Computed values

NaNiS₂ [No. 15] by PBEsol -> density of states N(E) averaged over approximately E_F ± 0.2 eV 0.608 states/eV per atom
Fe2SiO4 [I-42m], on the lattice of Cu2SiO4 by PBE -> density of states N(E) averaged over approximately E_F ± 0.2 eV 0.530 states/eV per atom, DOS spin polarization near E_F -93.80 %, maximum site-projected spin moment 3.669 μB; vs experiment: unstrained Fe2SiO4 (Pnma): ordered moment 4.41 μB (single crystal, for Fe, single-crystal neutron diffraction)
TiIrSi2 [P4/mmm] by LDA -> density of states N(E) averaged over approximately E_F ± 0.2 eV 0.532 states/eV per atom, avg. Fermi velocity v_F 4.120 10⁵ m/s
VN [P63mc] by PBE -> density of states N(E) averaged over approximately E_F ± 0.2 eV 0.506 states/eV per atom, avg. Fermi velocity v_F 2.179 10⁵ m/s, energy per atom referenced to the P63/mmc structure 284.8 meV per atom